DFT-r2SCAN predicts that AuAg2Bi2 [Cmce, no. 64] has a density of states within about 0.2 eV of the Fermi level of 0.418 states/eV per atom.
DFT-PBE predicts that Zn3Ge2 [P4/mbm, no. 127] (at 12 GPa) has a density of states within about 0.2 eV of the Fermi level of 0.343 states/eV per atom.
rigid-ion Morse (force field) gives MgZnSiGeO6 [R3] (+1% uniaxial strain along [0001], other dimensions held) an energy relative to the unstrained cell of 0.984 meV/atom and a uniaxial stress, positive in tension of 3.302 GPa.
PET-OMAD-S (machine-learned potential) predicts that Cs2CuAlBr6 [P4/mmm, no. 123] (remark: without LO-TO splitting) has a highest zone-center phonon frequency of 346 cm-1.
DFT-PBE gives TiSTe [P-6m2, no. 187] a density of states within about 0.2 eV of the Fermi level of 0.739 states/eV per atom, a spin polarisation near the Fermi level of 23.50 % and a largest spin moment on one atom of 0.233 μB.
DFT-r2SCAN gives fcc Ti an elastic constant C44 of 67.07 GPa, a Poisson's ratio (Hill average) of 0.341, a longitudinal speed of sound in a polycrystal of 6.005 km/s, a transverse speed of sound in a polycrystal of 2.949 km/s and an elastic Debye temperature of 380.7 K. Experimentally, Ti (P63/mmc) has a Poisson's ratio of 0.321 (293 K), a transverse speed of sound of 3.12 km/s (commercially pure) and a Debye temperature of 420 K (compiled low-temperature limit). Experimentally, Ti (phase not stated) has a longitudinal speed of sound of 6070 m/s (polycrystal, 293 K, isotropic, unbounded solid).
MACE-MPA-0 (machine-learned potential) gives Hf2Si2SeS [P4mm, no. 99] a bulk modulus of 131 GPa.
PET-OMat-S (machine-learned potential) gives AuCl [P6_3/mmc, no. 194] (remark: without LO-TO splitting) a highest zone-center phonon frequency of 109 cm-1.
DFT-PBE gives Pb3VN3 [Cmcm, no. 63] a theoretical band gap of 0.00 eV.
revPBE+D3(BJ) gives CdS [P6_3/mmc, no. 194] (remark: doubtful: it includes the strain energy of another functional's geometry) an energy relative to the P63mc structure of 49.50 meV/atom.
RPBE gives TaNbC2 [P4/mmm, no. 123] an elastic constant C13 of 147.3 GPa, an elastic constant C33 of 631.1 GPa, an elastic constant C44 of 166.2 GPa, a Poisson's ratio (Hill average) of 0.237, a longitudinal speed of sound in a polycrystal of 7.227 km/s and a transverse speed of sound in a polycrystal of 4.240 km/s.
DFT-PBEsol predicts that hcp Ag (started as hcp) has a bulk modulus of 119 GPa. In the lab, Ag (phase not stated) shows a bulk modulus of 103.6 GPa (293 K, cubic, from single-crystal elastic constants).